DFT results

In the lab, LaCuOS (P4/nmm) shows an optical gap of 3.1 eV (reflectivity). Calculations on LaCuOS in P4/nmm (structure from r2SCAN relaxation) with LC-ωPBE yield a computed bandgap energy of 7.65 eV.

Experimentally, OsO2 (P42/mnm) has a formation enthalpy of -70.4 kcal/mol, or -1.02 eV/atom (298 K). With BLYP, we obtain for OsO2 in P42/mnm a formation energy from the elements of -1.05 eV per atom.

Calculations on 1T-PtS2 in P-3m1 with DFT-PBEsol yield a highest Γ phonon frequency (with NAC) of 327 cm-1.

Calculations on GdAs in Fm-3m with rVV10 yield a magnetic moment per atom of 3.50 Bohr magnetons per atom.

With r2SCANh, we obtain for Ba2Cu3O4Cl2 in I4/mmm a magnetic moment per atom of 0.09 Bohr magnetons per atom.

In the lab, ZrCl2 (R3m) shows a = 3.382, c = 19.378 Å (3-layer polytype, single crystal, single-crystal X-ray diffraction). With DFT-r2SCAN, we obtain for 3R-ZrCl2 a cell parameter a of 3.406 angstrom and a lattice constant c of 20.396 angstrom.

In the lab, WTe2 (Pmn21) shows a = 6.282, b = 3.496 Å (orthorhombic Td, (literature setting, quoted experimental lattice constant, on the paper's own axes). Calculations on WTe2 in Pmn21 with vdW-DF2 yield a cell parameter a of 3.669 angstrom, a unit cell dimension b of 6.490 angstrom and a lattice constant c of 15.113 angstrom.

With DFT-PBEsol, we obtain for cubic KNbO3 a computed direct gap Eg^dir of 2.18 eV.

In the lab, GaSb (F-43m) shows a formation enthalpy of -41.7 kJ/mol (ZnS type, 298 K). Calculations on zinc-blende GaSb in F-43m with optB86b-vdW yield a formation energy from the elements of -0.13 eV per atom.

In the lab, NaAl11O17 (P63/mmc) shows a band gap of 6.0 eV (β-alumina). Calculations on sodium beta-alumina (NaAl11O17) with vdW-DF3-opt2 yield a computed direct gap Eg^dir of 4.47 eV.

When CdF2 (Fm-3m) is measured, the bulk modulus is 105.4 GPa (adiabatic). Calculations on fluorite CdF2 in Fm-3m with PET-OMat, Reuss's bound at 300 K, on a structure that the potential relaxed and DFT didn't yield an incompressibility of 85 GPa.

As measured, CdSO4 (Pmn21) has a = 6.558, b = 4.698, c = 4.719 Å (diffraction, on the paper's own axes). With r2SCAN0, we obtain for alpha-CdSO4 in Pmn21 a cell parameter a of 6.533 angstrom, a unit cell dimension b of 4.699 angstrom and a lattice constant c of 4.724 angstrom.